Computed values

GaAl<sub>4</sub>As<sub>5</sub> (R3m), (11-20) slab, slab thickness = 4.1 Å by DFT-PBE → valence band maximum below the vacuum level 5.54 eV
HfSiC2 (R3m), (11-20) surface, 9.8 Å film by HSE06@PBE → valence band maximum below the vacuum level 4.14 eV
CdZn<sub>2</sub>Se<sub>3</sub> (P6<sub>3</sub>mc), (10-10) slab, slab thickness = 7.1 Å by DFT-PBEsol → valence band maximum below the vacuum level 5.57 eV
chalcopyrite CuInSe<sub>2</sub>, (110) slab, slab thickness = 4.1 Å by DFT-HSE06 → valence band maximum below the vacuum level 5.84 eV; vs experimental value: CuInSe2 (I-42d): ionisation energy 5.65 eV (single crystal, (011) face, photoelectron spectroscopy)
3R-WS<sub>2</sub>, sheet, 4 ML by DFT (LDA) (remark: doubtful) → valence band maximum below the vacuum level 5.13 eV; vs experimental value: WS2 (R3m): ionisation energy 5.74 eV (film, 1 layer)
In4AlP4As (R3m), (11-20) surface, 8.3 Å film by DFT-PBEsol → valence band maximum below the vacuum level 5.29 eV
MgCdS2 (P4/mmm), (110) surface, 15.9 Å film by HSE06@PBE → valence band maximum below the vacuum level 5.40 eV
LaSbO<sub>4</sub> (Pbcn), (010) slab, slab thickness = 12.9 Å by HSE06@PBE → valence band maximum below the vacuum level 6.50 eV
wurtzite AlP (P63mc), (10-10) surface, 16.7 Å film by HSE06@PBE → valence band maximum below the vacuum level 6.15 eV
wurtzite GaP, (11-20) slab, slab thickness = 7.8 Å by DFT-PBE → valence band maximum below the vacuum level 5.55 eV; vs experimental value: GaP (F-43m): ionisation energy 6.01 eV
ZnTe, (10-10) film, ~11 Å thick by PBE+D3 → valence band maximum below the vacuum level 5.21 eV
Bi<sub>2</sub>OSe<sub>2</sub> (P4/nmm), (100) slab, slab thickness = 8.1 Å by DFT-PBE → valence band maximum below the vacuum level 5.21 eV
SnGe<sub>5</sub> (C2/m), (001) slab, H-terminated 10.7 Å slab by DFT (LDA) → valence band maximum below the vacuum level 4.69 eV
Zn2PBr (R3m), sheet, 2 layers by rVV10 → valence band maximum below the vacuum level 4.29 eV
GeBiSbTe4, neutral tellurium vacancy (next to 3 Bi) in a sheet, 28-atom cell by DFT-PBEsol (remark: doubtful) → valence band maximum below the vacuum level 4.83 eV
BiSbSTe<sub>2</sub> (R3m), sheet, 2 ML by DFT (LDA) (remark: doubtful) → valence band maximum below the vacuum level 4.51 eV